DFT results

Task: estimate the r²SCAN+U result for the (11-21) surface plane of Nd14O20Se [P-3, trigonal].
Answer: specific surface energy 0.94 J m-2

Task: estimate the DFT-r2SCAN result for MgSi5P2 [P-4m2, tetragonal].
Answer: ΔHf -0.20 eV atom⁻¹

Task: estimate the r²SCAN+rVV10 result for GeSbTe3 [R3m, rhombohedral].
Answer: energy cost of exfoliation per unit area (ΔE_exf) 23.6 meV/Å^2 and exfoliation energy without dispersion correction 7.7 meV/Å^2

Task: estimate the DFT-r2SCAN result for the (1 0 -1) surface plane of RaCu2ThS4 [C2/m, monoclinic].
Answer: specific surface energy 0.41 J m-2

Task: estimate the r²SCAN+rVV10 result for Na2Sc2Hg3 [I4/mmm, tetragonal].
Answer: cell volume per atom 24.1 Å³ per atom

Q: What does DFT-r2SCAN give for Co2AlSi [Fm-3m]?
A: The bulk modulus is 222 GPa.

Task: estimate the DFT-r2SCAN result for the (331) surface of FeRh2Zn [Fm-3m].
Answer: specific surface energy 2.34 J m-2

Task: estimate the DFT-r2SCAN result for Li2SbF5 [Cm].
Answer: magnetization M 0.00 Bohr magnetons per atom

Task: estimate the r²SCAN+rVV10 result for TiSi6(BH4)4F24 [C2].
Answer: cell volume per atom 12.2 Å³ per atom

Task: estimate the DFT-r2SCAN result for Lu3Ti2Pt3 [P6_3/mcm, hexagonal].
Answer: mass density 12.72 g/cm3, decomposition energy (negative if stable) 39 meV/atom, cohesive energy of the solid 5.96 eV atom⁻¹ and DOS at the Fermi level 0.79 per eV per atom

Task: estimate the HSE06, as a correction to r²SCAN+rVV10 result for the (1 0 0) surface plane of Li2CO3·H2O [P2_1/c, monoclinic].
Answer: HSE06-calculated ionization energy (IE) 4.93 eV and HSE06 electron affinity -2.53 eV

Task: estimate the DFT-HSE06 result for a neutral oxygen vacancy in TiGe2O6 [C2, monoclinic].
Answer: ΔM_tot per vacancy 0.00 μ_B

Task: estimate the HSE06 with spin-orbit coupling where it matters, at 300 K result for stannite Cu2HgGeS4 [I-42m, tetragonal].
Answer: hole density-of-states effective mass (HSE06) 0.82 m0

Q: What does DFT-r2SCAN give for Li4MgZr3N6 [P3]?
A: The magnetization M is 0.00 Bohr magnetons per atom.

Task: estimate the r²SCAN+rVV10 result for CdZn2Sn3N6 [Pc, monoclinic].
Answer: ΔHf -0.07 eV atom⁻¹

Q: What does DFT-HSE06 give for K5Au3Hf4O12 [C2/m, monoclinic]?
A: The theoretical lowest direct bandgap is 3.33 eV and the theoretical Eg (with SOC) is 3.19 eV.

Task: estimate the r²SCAN+rVV10 result for Ba2BiScO6 [Fm-3m, cubic].
Answer: cell volume per atom 14.6 Å³ per atom

Task: estimate the DFT-r2SCAN result for dysprosia [R-3c, rhombohedral].
Answer: cell volume per atom 14.5 Å³ per atom
When Dy2O3 (Ia-3) is measured, the volume is 15.01 Å³/atom (diffraction).

Q: What does DFT-r2SCAN give for the (131) surface of AcAl3 [Cmcm]?
A: The E_vac − EF is 3.79 eV.

Q: What does r²SCAN+U give for Li3Mg2Cr3Si4O16 [C2/m, monoclinic] (remark: the magnetic order is undecided)?
A: The magnetization M is 0.11 Bohr magnetons per atom.

Task: estimate the DFT-r2SCAN result for tetragonal tungsten bronze Ba3Ta5O15.
Answer: elastic shear modulus 108 GPa and elastic modulus (E) 273 GPa

Q: What does DFT-HSE06 give for Mg3HgS4 [P-43m]?
A: The theoretical lowest direct bandgap is 2.98 eV.

Task: estimate the r²SCAN, harmonic result for TbCrSi [P4/nmm, tetragonal].
Answer: r2SCAN-calculated lowest optical vibrational frequency at Γ (minus sign for imaginary modes) 98 cm-1, frequency of the top phonon branch at Γ at the r2SCAN level, ignoring LO-TO splitting 304 cm-1, lowest r2SCAN vibrational frequency among modes that double the unit cell (negative for an imaginary mode) 57 cm-1, max. imag. phonon freq. (r2SCAN, listed as negative, 0 if none) 0 cm-1, highest phonon frequency calculated with r2SCAN 319 cm-1 and mean vibrational frequency from the r²SCAN functional 185 cm-1

Q: What does DFT-r2SCAN give for the (011) surface of Cd2Nb2O7 [Ima2] (remark: may be polar)?
A: The specific surface energy is 1.39 J m-2.